## trigonal HgZn2S3 (P3m1, no. 156), (11-20)-oriented surface, 9.7 Å thick
hybrid DFT (HSE06) results
specific surface energy: 0.31 J m-2

## rhombohedral Sr2Pt6BSb (R-3m, no. 166)
DFT-PBEsol results
electronic DOS in a window of about ±0.4 eV centered on the Fermi energy: 0.307 states/eV per atom

## hexagonal TiNi6Ge6 (P6/mmm, no. 191), (10-11)-oriented surface, 11.3 Å thick
DFT (LDA) results
work function: 4.82 eV

## Mn2B (Fddd), (010) surface, 3.5 Å film
r2SCAN+rVV10 results
remark: doubtful: it includes the strain energy of another functional's geometry
specific surface energy: 2.49 J m-2

## Fe3Pd13 (Amm2)
DFT (r2SCAN) results
electronic DOS in a window of about ±0.4 eV centered on the Fermi energy: 0.728 states/eV per atom
spin polarization ratio near the Fermi energy: -47.88 %
largest atomic spin magnetic moment: 3.580 Bohr magnetons

## tetragonal LiNi2P2 (I4/mmm, no. 139), neutral vacancy on the Ni sublattice, supercell size: 25 atoms
DFT (r2SCAN) results
electronic DOS in a window of about ±0.4 eV centered on the Fermi energy: 0.497 states/eV per atom

## tetragonal ordered CdS0.2Se0.8 (I-4, no. 82), (100)-oriented surface, 14.3 Å thick
vdW-DF2 results
ionization potential (IP): 5.69 eV

## monoclinic Zr10AlSnSb4 (C2, no. 5), neutral Sb self-interstitial, 32-atom host supercell, chemical potentials taken from the elemental phases
r2SCAN+SOC results
remark: doubtful: it includes the strain energy of another functional's geometry
E_f: 3.26 eV

## Ta2O5 (Cmmm), neutral O interstitial, 28-atom cell
DFT-PBEsol results
calculated largest gap near EF: 2.143 eV
calculated energy separation between the highest filled and lowest empty states: 2.143 eV
measured: undoped Ta2O5 (Amm2): band gap 4.0 eV (powder, diffuse reflectance)

## HfNb2VN4 (P3m1), neutral Nb-on-V antisite, 32-atom cell
MS-PBEl results
electronic DOS in a window of about ±0.4 eV centered on the Fermi energy: 0.275 states/eV per atom

## tetragonal Sr2Au3ZnGa4 (P-4m2, no. 115)
vdW-DF2 results
electronic DOS in a window of about ±0.4 eV centered on the Fermi energy: 0.464 states/eV per atom

## Co3Zn (P-6m2)
DFT (r2SCAN) results
lattice parameter a: 2.528 Å
lattice constant c: 8.195 Å

## tetragonal Ag3GeS4 (I-42m, no. 121), neutral vacancy on the Ge sublattice, 32-atom host supercell, chemical potentials taken from the elemental phases
PET-OMAD-S (machine-learned potential) results
E_f: 3.97 eV

## trigonal Zr5Te6 (P-3m1, no. 164)
vdW-DF-cx results
electronic DOS in a window of about ±0.4 eV centered on the Fermi energy: 0.620 states/eV per atom

## monoclinic Ca2PdAu (P21/m, no. 11)
MS0 results
electronic DOS in a window of about ±0.2 eV centered on the Fermi energy: 0.340 states/eV per atom

## rhombohedral Ga4AlP3As2 (R3m, no. 160), (11-20)-oriented surface, 7.8 Å thick
DFT-PBEsol results
ionization potential (IP): 5.28 eV